Calculated properties

crystal; symmetry; case; functional; remark; result; experimental value
La4SbP2Se; P2/m, No. 10; -; MACE-MPA-0 (machine-learned potential); -; min. optical phonon freq. at Γ (imag. as negative) 70.23 cm-1; -
SrLaScO4; I4mm, No. 107; -; DFT-r2SCAN; -; effective mass of electrons 0.73 m₀; -
VNb2S3Se3; P3m1, No. 156; -; r²SCAN+rVV10; -; net magnetization 0.1 μB/atom; -
BeCu2F4; I-42m, No. 121; -; DFT-PBEsol; -; formation energy -1.7 eV per atom; -
GeCu2O4; C2/c, No. 15; biaxial ε_∥ = -1.5%, (110) plane; N12; -; largest atomic spin magnetic moment 0.534 Bohr magnetons; unstrained GeCu2O4 (I41/amd): ordered moment 0.89 μB (for Cu, 2 K, neutron powder diffraction)
BeCd5O6; P3m1, No. 156; -; SevenNet-l3i5 (machine-learned potential); without LO-TO splitting; highest optical phonon frequency at Γ 912 cm-1; -
carbon dioxide; Pbcn, No. 60; under 1.5 GPa pressure; HSE06+D3; doubtful: two programs disagree under rVV10; "length of lattice vector a 4.644 Å; ΔV/V -13.34 %"; -
HfPdPb; F-43m, No. 216; -; DFT-r2SCAN; -; "hole effective mass (harmonic mean over directions) 0.384 m₀; G_H 53.53 GPa; modulus of elasticity (Hill average) 140.4 GPa; elastic tensor component C11 181.5 GPa; elastic tensor component C12 95.11 GPa"; -